Within GGA-PBEsol, Sn4S5Se3 (Cm, no. 8) (uniaxial [010] strain of -1.2%) is found to have an elastic strain energy of 0.854 meV per atom and a σ (uniaxial, tension positive) of -0.848 GPa. KInHf2O6 (P4/mmm, no. 123) (P = 5 GPa) was studied in rSCAN, where its computed direct band gap equals 0.930 eV. Within GGA-PBEsol, Co4Pd3Ni (Amm2, no. 38) (-2% biaxial strain parallel to (001)) is found to have a total magnetic moment per atom of 1.08 μB per atom. Within GGA-PBE, CdZnO2 (P-6m2, no. 187) (constrained to the MgZnO2 lattice) is found to have a mean density of states in a window of roughly ±0.2 eV centred on EF of 0.021 states/eV per atom. Within GGA-PBEsol, GeSi2N4 (Pm, no. 6) (uniaxial [010] strain of -1.5%) is found to have a longest Si–neighbour distance in the first coordination sphere of 1.757 Å and an average strain perpendicular to the loading direction of 0.292 %. wurtzite AlN (P63mc) (-1.5% biaxial strain in the (11-20) plane) was studied in GW (G0W0@PBE), where its computed Eg equals 5.77 eV. As measured, unstrained AlN (2H, P63mc) has a band gap of 6.2 eV (300 K). Within PBE0@PBE, SbTaN2O (Fmmm) (remark: doubtful: the step to a band edge, which was taken from another method's bands, may not hold here) is found to have a computed direct band gap of 1.437 eV. Within r²SCAN, SnSi5C2 (Cm, no. 8) (+3% biaxial strain in (001), no Poisson relaxation) is found to have a computed Eg of 0.00 eV. ScAl4BN6 (P3m1, no. 156) (P = 4.5 GPa) was studied in GGA-PBEsol, where its dilatation ΔV/V equals -2.195 %. Within WC, FePdNi2 (R3m, no. 160) is found to have a mean density of states in a window of roughly ±0.2 eV centred on EF of 1.194 states/eV per atom, a mean Fermi velocity ⟨vF⟩ of 2.680 10⁵ m/s, a spin polarization P close to the Fermi level of -66.88 % and a largest atomic spin magnetic moment of 2.715 μB. In2GaAlO6 (R3, no. 146) was studied in MACE-MPA-0 (machine-learned potential), where its average volume per atom equals 11.0 Å^3/atom. Sb2Se3 (Pnma, no. 62) (-2% biaxial strain parallel to (100)) was studied in PET-OMAD-S+D3(BJ) (machine-learned potential), where its average volume per atom equals 24.1 Å^3/atom. In experiments on unstrained Sb2Se3 (Pnma), the volume is 26.92 Å³/atom (diffraction). WC-type WN was studied in AM05, where its lowest zone-center optical phonon frequency (negative if imaginary) equals 484.6 1/cm. Within SevenNet-l3i5 (machine-learned potential), WMo3 (P2/m) (+1.5% biaxial strain in the (001) plane, other dimensions held) is found to have an elastic strain energy of 12.88 meV per atom and a mean in-plane stress (negative in compression) of 8.275 GPa. Within PBE+D3(BJ), demicheleite-(Br) (BiSBr) (uniaxial [001] strain of +2.4%) is found to have an elastic strain energy of 0.776 meV per atom and a σ (uniaxial, tension positive) of 0.425 GPa. Sr2NiMoS6 (Fm-3m, no. 225) was studied in GGA-PBEsol, where its enthalpy of formation equals -0.92 eV/atom. Ge2Si5C5 (P3m1, no. 156) (P = 2 GPa) was studied in r2SCAN+rVV10, where its average volume per atom equals 12.1 Å^3/atom. Sn4Ge2HfSiO16 (Fmmm, no. 69) ([001]–[010] shear strain: +2.4%) was studied in r²SCAN, where its mean nearest-neighbor separation equals 1.929 Å, its minimum distance from Ge to its nearest neighbors equals 1.886 Å and its longest Ge–neighbour distance in the first coordination sphere equals 2.018 Å. Within DFT-LDA, NiAl2 (P-3m1, no. 164) (+0.5% biaxial strain parallel to (0001)) (remark: doubtful) is found to have a mean Fermi velocity ⟨vF⟩ of 5.797 10⁵ m/s. Within TPSS, HfZrN2 (P4/nmm) (on the lattice of HfTiN2) is found to have a mean density of states in a window of roughly ±0.2 eV centred on EF of 0.276 states/eV per atom. Within rev-vdW-DF2, SbTaAs2I2 (P-6m2, no. 187) (remark: doubtful: it includes the strain energy of another functional's geometry) is found to have an enthalpy of formation of -0.10 eV/atom. InBr (Cmcm, no. 63) ([100] axis strained by +2%, remaining dimensions unchanged) was studied in GW (G0W0@PBE), where its computed direct band gap equals 2.138 eV. When unstrained InBr (Cmcm) is measured, the smallest direct gap is 2.33 eV (2 K, polarised reflection). Within SevenNet-l3i5 (machine-learned potential), ZnMn2Te4 (Fd-3m, no. 227) (+0.8% biaxial strain parallel to (110)) is found to have an elastic strain energy of 0.921 meV per atom and a mean in-plane stress (negative in compression) of 0.667 GPa. Within PBE+D3(BJ), AuO2 (I41/amd, no. 141) (remark: doubtful) is found to have an enthalpy of formation of 0.33 eV/atom.